SevenNet-0 (machine-learned potential) gives Sn2Ag3Li3 (Pmm2, orthorhombic) (under biaxial strain of -4.5% in the (001) plane) a mean atomic volume of 18.0 Å3/atom.
In experiments on InTeI (P21/c), the volume is 38.96 Å³/atom (diffraction). PBE+D3(BJ) predicts that InTeI (P2_1/c, monoclinic) has a mean atomic volume of 35.2 Å3/atom.